Calculated properties

BiIn₂SbTe₆ (R3m, No. 160), biaxially strained by +1% in the (001) plane by PBE+D3(BJ) → energy relative to the unstrained structure 1.111 meV per atom, mean in-plane normal stress in the tension-positive convention 0.560 GPa
YCr₆Ge₆ (P6/mmm, No. 191) by PBEsol → volume 14 Å³ per atom
OsSb2 (Pnnm) by GW (G₀W₀@PBE) → calculated Eg^dir 0.982 eV
EuYNi₂B₈ (I4/mmm, No. 139) by PBE+U → largest atomic spin magnetic moment 6.620 μ_B
Ag3AuCl4 (I4/mmm) by GFN1-xTB (tight binding) (remark: doubtful: it relaxed to a cell whose proportions differ from the given one's by over 8%) → volume 22 Å³ per atom
rocksalt lead monoselenide (Fm3̄m, No. 225), +2% (001) biaxial strain, out-of-plane dimension fixed by GW (G₀W₀@LDA) → calculated band gap 0.6 eV; vs experiment: unstrained PbSe (halite, Fm-3m): band gap 0.27 eV
Ru₂B₃ (P6₃/mmc, No. 194), biaxially strained by +0.5% in the (0001) plane by PBEsol → lowest zone-center optical phonon frequency (negative if imaginary) 123.0 cm⁻¹
SiO2 (C2), +1% biaxial strain in the (001) plane by PBE → maximum first-shell O–neighbour separation r_max 1.654 Å, strain along the (001) plane normal -0.779 %
wurtzite magnesium telluride by PBE → volume 34 Å³ per atom; vs experiment: volume 32.42 Å³/atom (diffraction)
HfSiO₄ (hafnium(IV) silicate) (P4̄m2, No. 115) by PBE → effective mass of electrons 0.34 m0
cubic zinc monosulfide, biaxially strained by -2% in the (001) plane by LDA (remark: without LO-TO splitting) → highest Γ-point phonon frequency 304 cm⁻¹; vs experiment: unstrained ZnS (F-43m): highest zone-centre phonon 277 cm⁻¹ (Raman scattering at room temperature)
Pd₂Ag₇Cu₃Sn₄ (Pm, No. 6) by PET-OMat-S (machine-learned potential) → lowest zone-center optical phonon frequency (negative if imaginary) 31.05 cm⁻¹
Nb₃TiO₈ (C222, No. 21) by PBE → density of electronic states g(E) within roughly 0.4 eV on either side of the Fermi level 0.368 states/eV per atom
NaPSeTe (P3m1, No. 156) by HSE06@PBE → calculated Eg^dir 0.335 eV
InAlMgO₄ (R3m, No. 160) by r2SCAN+D3(BJ)-ATM → effective mass of electrons 0.32 m0
Al₄PAs₃ (R3m, No. 160), biaxially strained by -3% in the (0001) plane by PBEsol (remark: without LO-TO splitting) → highest Γ-point phonon frequency 446 cm⁻¹